Computed values

## 1T-nickel ditelluride, (10-10)-oriented surface, 10.0 Å thick
DFT-PBEsol results
work function: 4.75 eV
experiment: NiTe2 (P-3m1): work function = 4.5 eV (single crystal, (0001) face, 300 K, low-energy cutoff in two-photon photoemission)

## bct indium metal, (0 0 1)-oriented surface, 11.4 Å thick
DFT-r2SCAN results
work function: 3.99 eV
experiment: In (I4/mmm): work function = 4.2 eV (clean surface in vacuum)

## orthorhombic NbIrGe in Pnma, (0 1 0)-oriented surface, 5.9 Å thick
revPBE results
work function: 4.50 eV

## monoclinic TaNbCN in Cm, (0 1 0)-oriented surface, 6.0 Å thick
DFT-PBE results
work function: 4.18 eV

## Y5Ru2 in C2/c, (001) surface, 7.1 Å film
DFT-PBEsol results
work function: 3.30 eV

## scandium sesquioxide, (0001)-oriented slab, thickness ~7 Å, S replacing the outermost O atoms
DFT-PBE results
work function: 5.50 eV

## TaPtSi2 in Pmn21, (100) surface, 3.5 Å film
DFT-PBEsol results
work function: 4.52 eV

## WP2 in Cmc21, (010) surface, 11.1 Å film
DFT (LDA) results
work function: 5.11 eV

## iron dibromide, freestanding sheet
DFT-PBE results
work function: 5.12 eV

## monoclinic NbW2Mo2 in C2/m, (1 0 0)-oriented surface, 19.6 Å thick
DFT-PBE results
work function: 4.34 eV

## orthorhombic Ta2VW3 in Cmmm, (0 1 0)-oriented surface, 4.5 Å thick
DFT-PBE results
work function: 4.85 eV

## Nb2W2Mo in C2/m, (100) surface, 19.4 Å film
DFT (LDA) results
work function: 3.89 eV

## δ′-niobium(III) nitride, (10-10)-oriented surface, 7.7 Å thick
DFT-PBE results
work function: 3.08 eV
experiment: NbN (phase not stated): work function = 3.92 eV

## monoclinic ZrTiSe2Te2 in Pm, freestanding sheet, 3 ML
optB86b-vdW results
remark: doubtful
work function: 5.19 eV

## vulcanite (cupric telluride), freestanding sheet, 2 ML
PBE+D3(BJ) results
work function: 4.40 eV

## HfZrTa2Se8, freestanding sheet
DFT-PBE results
work function: 4.86 eV